Al₃CuRh₄ in Pmmm, 1.5 GPa / GGA-PBEsol / density of states N(E) averaged over approximately EF ± 0.2 eV 0.420 states/eV per atom
PtFe in Pm3̄m / r2SCAN+SOC (remark: not the ground state) / density of states N(E) averaged over approximately EF ± 0.2 eV 1.118 states/eV per atom / highest spin magnetic moment among all atomic sites 3.276 Bohr magnetons / maximum absolute site-resolved orbital moment m_orb 0.081 Bohr magnetons / ΔE relative to P4/mmm 156.9 meV atom⁻¹ [experimental value: PtFe (P4/mmm): ordered moment = 2.8 μB (for Fe)]
NiCuRh₈ in P4/mmm, 4 GPa / SevenNet-0 (machine-learned potential) / cell volume per atom 13.6 A^3/atom
Au₃Ag₃La₂Sr in P6̄2m / PET-OMat-S (machine-learned potential) / modulus of rigidity (Hill average) 12.61 GPa / Hill Young's modulus EH 35.19 GPa / elastic stiffness constant C11 95.70 GPa / elastic stiffness constant C12 78.54 GPa / elastic stiffness constant C13 38.12 GPa / elastic stiffness constant C33 53.88 GPa
RuPuB₄ in Cmmm / LDA (remark: not the ground state) / density of states N(E) averaged over approximately EF ± 0.4 eV 0.928 states/eV per atom / near-EF spin polarization 67.96 % / highest spin magnetic moment among all atomic sites 4.393 Bohr magnetons
Ti6O in P-31c, +1% biaxial strain in the (0001) plane / GFN1-xTB (tight binding) / strain-induced change in total energy 3.186 meV atom⁻¹ / mean biaxial stress (tension positive) 2.494 GPa
Ca2N2Br in C2/c, -0.5% biaxial strain in the (010) plane / v2-sregTM (remark: doubtful: the average over energy may be far from the value at the Fermi level itself, and can even change the other way) / density of states N(E) averaged over approximately EF ± 0.2 eV 0.386 states/eV per atom
NbHfSrLiO₆ in F4̄3m / MACE-MPA-0+D3(BJ) (machine-learned potential) / lowest zone-centre optic mode frequency (negative when imaginary) -234.4 1/cm
AlTaGe in I4mm, lattice fixed to that of WAlGe / HSE06 / theoretical energy band gap 0.00 eV
PdNi2 in C2/m / GGA-PBEsol / magnetic moment 0.56 μB per atom
Al₃GaAs₄ in P4̄3m / LDA / cell volume per atom 22.4 A^3/atom
PbSn₃Pd₂Ca₂ in Cm / LDA (remark: doubtful: it includes the strain energy of another functional's geometry) / ΔHf -0.68 eV per atom